DFT results

| Crystal | Symmetry | Case | Theory | Remark | Result | experiment |
|---|---|---|---|---|---|---|
| MnPSe$_3$ | R-3 | +4.5% shear, axes [11-20] and [1-100] | rev-vdW-DF2 | - | average nearest-neighbor distance ⟨d$_{NN}$⟩ 2.310 Å; shortest P–neighbor distance in the first coordination shell 2.214 Å; distance from P to its farthest first-shell neighbor 2.241 Å | - |
| SnSiO4 | Cmmm | -0.5% biaxial strain in the (010) plane | PBEsol | - | unit-cell parameter a 6.244 Å; unit-cell edge length b 6.444 Å; c 2.942 Å; mass per unit volume 5.914 g cm⁻³; average nearest-neighbor distance ⟨d$_{NN}$⟩ 1.831 Å; shortest O–neighbor distance in the first coordination shell 1.752 Å | - |
| HfSi2O6 | C222 | - | HSE06 | - | theoretical band gap E$_g$ 6.57 eV | - |
| In$_2$GaAsSb$_2$ | P3m1 | - | PBE | - | formation enthalpy -0.15 eV/atom | - |
| GeSe | - | sheet, +1% biaxial strain in its plane | PBEsol | - | CBM depth below vacuum 3.50 eV | - |
| CoAgInSb | Pmn2$_1$ | - | PET-OMat-S (machine-learned potential) | - | lowest q = 0 optical phonon frequency ν$_{opt}$ (minus sign if imaginary) 41.30 cm⁻¹ | - |
| Ge$_2$VSbTe$_5$ | P3m1 | ε$_{biax}$ = -1.6% in the (0001) plane | rev-vdW-DF2 | - | density of states within about 0.2 eV of the Fermi energy 0.453 states/eV per atom; spin polarization near E$_F$ 91.11 %; max. atomic spin moment m$_s$ 2.084 μ_B; E(ε) − E(0) 3.848 meV per atom; ⟨σ$_∥$⟩ (tension positive) -1.341 GPa | - |
| RbF | Pm-3m | - | B3LYP | - | theoretical direct gap E$_g$,dir 8.219 eV | RbF (NaCl structure, Fm-3m): band gap = 10.35 eV |
| ZnTeMoO$_6$ | - | isolated sheet | r2SCAN | - | CBM depth below vacuum 4.76 eV | - |
| Ti$_7$Nb$_2$ | P-6m2 | - | r2SCAN | doubtful: it includes the strain energy of another functional's geometry | formation enthalpy 0.03 eV/atom | - |
| Pb$_3$ZrHf$_2$O$_9$ | P4/mmm | at 10 GPa | LDA | - | relative volume variation -4.646 % | - |
| calcite-type GaBO3 | R-3c | -1.5% uniaxial strain along [1-100], other dimensions held | PBEsol | - | average electron effective mass 0.60 m_0 | - |
| NbPtS$_4$ | C2/m | at 0.5 GPa | LDA | - | V/N 17.9 Å³ per atom | - |
| GaS | P63mc | +3.38% shear strain between [1-100] and [11-20] | r2SCAN+rVV10 | - | directionally averaged hole effective mass (harmonic mean) 0.425 m_0 | - |
| InSbNAs | P3m1 | - | PBEsol | - | lowest q = 0 optical phonon frequency ν$_{opt}$ (minus sign if imaginary) 68.48 cm⁻¹ | - |
| PbZrO3 | Amm2 | -1% biaxial strain in the (010) plane | PBEsol | - | V/N 14.3 Å³ per atom | unstrained PbZrO3 (Amm2): volume = 14.36 Å³/atom (diffraction) |
| Ti$_3$Pt$_3$GeSi$_2$ | P-62m | ε$_{biax}$ = -1% in the (0001) plane | r2SCAN | - | unit-cell parameter a 6.368 Å; c 3.854 Å; mass per unit volume 10.52 g cm⁻³; average nearest-neighbor distance ⟨d$_{NN}$⟩ 2.488 Å; shortest Ge–neighbor distance in the first coordination shell 2.570 Å; distance from Ge to its farthest first-shell neighbor 2.670 Å | - |
| MnSe | R-3m | - | LDA | doubtful | average electron effective mass 0.64 m_0 | - |
| Cd$_2$SSe | P4/mmm | - | LDA | - | V/N 20.5 Å³ per atom | - |
| TiCu | P4/nmm | - | WC | - | density of states within about 0.2 eV of the Fermi energy 0.581 states/eV per atom; mean magnitude of the group velocity on the Fermi surface 3.943 10⁵ m/s | - |
| Ru | Fm-3m | - | LDA | - | bulk modulus K 363 GPa | Ru (P63/mmc): bulk modulus = 314 GPa (single crystal, 295 K) |
| HfMoN$_2$ | P-6m2 | - | PET-OMat-S (machine-learned potential) | - | Voigt–Reuss–Hill shear modulus 182.4 GPa; aggregate Young's modulus Y (VRH) 454.7 GPa; single-crystal elastic constant C11 519.0 GPa; single-crystal elastic constant C12 161.0 GPa; single-crystal elastic constant C13 175.0 GPa; single-crystal elastic constant C33 645.4 GPa | - |
| CoAuCu$_2$Sn$_4$ | P3m1 | at 4.5 GPa | PBE | - | relative volume variation -4.484 % | - |
| wurtzite InP | P6$_3$mc | - | PBEsol+D3(BJ)+SOC | - | theoretical direct gap E$_g$,dir 0.757 eV | InP (P63mc): band gap = 1.42 eV (nanostructure, 300 K, photoluminescence) |